Compound, Space group, Method, Remark, Result, measured
FeLiO₄Si, No. 7, r2SCAN+U, -, largest atom-resolved magnetic moment 3.84 Bohr magnetons; magnetic polarization J 0.00 T; FM stabilisation energy against the most favourable competing order -2 meV per magnetic atom, -
F₆FeNi, No. 2, r2SCAN+U, -, largest atom-resolved magnetic moment 3.98 Bohr magnetons; magnetic polarization J 0.00 T; FM stabilisation energy against the most favourable competing order -34 meV per magnetic atom, -
Sr2MnO4, I4/mmm, r2SCAN+U, -, largest atom-resolved magnetic moment 2.55 Bohr magnetons; magnetic polarization J 0.00 T; FM stabilisation energy against the most favourable competing order -56 meV per magnetic atom, "ordered moment = 2.42 μB (K2NiF4 type, for Mn, along c, neutron diffraction)"
KRuO3, R-3c, r2SCAN+rVV10, -, largest atom-resolved magnetic moment 1.37 Bohr magnetons; magnetic polarization J 0.00 T; FM stabilisation energy against the most favourable competing order -263 meV per magnetic atom, -
YbCrAs, P4/nmm, r2SCAN, -, largest atom-resolved magnetic moment 3.52 Bohr magnetons; magnetic polarization J 0.00 T; magnitude of the spin polarization at the Fermi level 0.0 %; FM stabilisation energy against the most favourable competing order -569 meV per magnetic atom, -
AsMnRh, No. 189, r2SCAN+rVV10, -, largest atom-resolved magnetic moment 3.91 Bohr magnetons; magnetic polarization J 0.00 T; magnitude of the spin polarization at the Fermi level 0.0 %; FM stabilisation energy against the most favourable competing order -15 meV per magnetic atom, "ordered moment = 3.55 μB (hexagonal Fe2P-type, for Mn, 6 K, neutron diffraction)"
As₂Fe₃GeTi₃, No. 189, r2SCAN, -, largest atom-resolved magnetic moment 2.28 Bohr magnetons; magnetic polarization J 0.00 T; magnitude of the spin polarization at the Fermi level 0.0 %; FM stabilisation energy against the most favourable competing order -105 meV per magnetic atom, -
O₆TaTi₂, No. 12, r2SCAN+U, -, largest atom-resolved magnetic moment 0.34 Bohr magnetons; magnetic polarization J 0.00 T; FM stabilisation energy against the most favourable competing order -2 meV per magnetic atom, -
Fe₆MnN₂Ni, No. 225, r2SCAN, -, largest atom-resolved magnetic moment 3.65 Bohr magnetons; magnetic polarization J 2.13 T; magnitude of the spin polarization at the Fermi level 71 %; FM stabilisation energy against the most favourable competing order 58 meV per magnetic atom, -
NiO₈Re₂, No. 147, PBE, -, largest atom-resolved magnetic moment 1.60 Bohr magnetons; magnetic polarization J 0.12 T; FM stabilisation energy against the most favourable competing order 0.0 meV per magnetic atom, -
ordered K₀.₅Li₀.₅MnO₂, No. 12, r2SCAN+U+rVV10, -, largest atom-resolved magnetic moment 3.31 Bohr magnetons; magnetic polarization J 0.00 T; FM stabilisation energy against the most favourable competing order -50 meV per magnetic atom, -
HfMn₂Sb, No. 139, r2SCAN, -, largest atom-resolved magnetic moment 3.82 Bohr magnetons; magnetic polarization J 1.06 T; magnitude of the spin polarization at the Fermi level 19 %; FM stabilisation energy against the most favourable competing order 23 meV per magnetic atom, -
Cr₃Mg₂O₈Sc, No. 5, r2SCAN+U, -, largest atom-resolved magnetic moment 2.45 Bohr magnetons; magnetic polarization J 0.00 T; FM stabilisation energy against the most favourable competing order -17 meV per magnetic atom, -
Li2VTe2O9, P-1, r2SCAN+U, -, largest atom-resolved magnetic moment 0.78 Bohr magnetons; magnetic polarization J 0.00 T; FM stabilisation energy against the most favourable competing order -1 meV per magnetic atom, -
F₆GaNaNi, No. 149, r2SCAN+U, the magnetic order is undecided, largest atom-resolved magnetic moment 1.75 Bohr magnetons; magnetic polarization J 0.21 T; FM stabilisation energy against the most favourable competing order 0.0 meV per magnetic atom, -
AlMnTh, No. 74, r2SCAN, -, largest atom-resolved magnetic moment 3.76 Bohr magnetons; magnetic polarization J 0.00 T; magnitude of the spin polarization at the Fermi level 0.0 %; FM stabilisation energy against the most favourable competing order -72 meV per magnetic atom, -
Ca₃N₄Zn, No. 123, r2SCAN, -, largest atom-resolved magnetic moment 0.26 Bohr magnetons; magnetic polarization J 0.00 T; magnitude of the spin polarization at the Fermi level 0.0 %; FM stabilisation energy against the most favourable competing order -44 meV per magnetic atom, -
B₆Co₂₁Re₂, No. 225, r2SCAN, the magnetic order is undecided, largest atom-resolved magnetic moment 2.11 Bohr magnetons; magnetic polarization J 0.99 T; magnitude of the spin polarization at the Fermi level 56 %, -
EuGeLi₂, No. 225, r2SCAN, -, largest atom-resolved magnetic moment 6.81 Bohr magnetons; magnetic polarization J 1.08 T; magnitude of the spin polarization at the Fermi level 91 %; FM stabilisation energy against the most favourable competing order 13 meV per magnetic atom, -
Cs3Ni2I7, Pmm2, r2SCAN+rVV10, -, largest atom-resolved magnetic moment 1.43 Bohr magnetons; magnetic polarization J 0.00 T; FM stabilisation energy against the most favourable competing order -10 meV per magnetic atom, -
Cl₈Fe₂O₂Tl₇, No. 71, r2SCAN, -, largest atom-resolved magnetic moment 3.51 Bohr magnetons; magnetic polarization J 0.00 T; magnitude of the spin polarization at the Fermi level 0.0 %; FM stabilisation energy against the most favourable competing order -100 meV per magnetic atom, -
Cl₈O₅Re₃, No. 5, r2SCAN+rVV10, the magnetic order is undecided, largest atom-resolved magnetic moment 0.36 Bohr magnetons; magnetic polarization J 0.04 T; magnitude of the spin polarization at the Fermi level 57 %, -
AlCa₂EuO₅, No. 99, r2SCAN, -, largest atom-resolved magnetic moment 6.05 Bohr magnetons; magnetic polarization J 0.63 T; FM stabilisation energy against the most favourable competing order 0.0 meV per magnetic atom, -
B₂O₈TaW, No. 119, r2SCAN, -, largest atom-resolved magnetic moment 0.48 Bohr magnetons; magnetic polarization J 0.00 T; FM stabilisation energy against the most favourable competing order -12 meV per magnetic atom, -